We ran LDA on GeSi5N8 (Pm) (-0.75% biaxial strain in the (100) plane) and found that its calculated smallest direct gap is 4.319 eV. We ran r2SCAN on eskolaite (chromium sesquioxide) ((101̄0) plane strained biaxially by -1%) and found that its calculated smallest direct gap is 2.558 eV. Measurements on Cr2O3 (corundum, R-3c) find a smallest direct gap of 3.2 eV (film, 300 K, UV-Vis-IR absorption).